First-principles data

According to revTPSS, o-MnTbO3 (remark: without LO-TO splitting) has a highest zone-center phonon of 641 cm-1. As measured, it has a highest zone-centre phonon of 612.2 cm⁻¹ (powder, polarized micro-Raman at room temperature).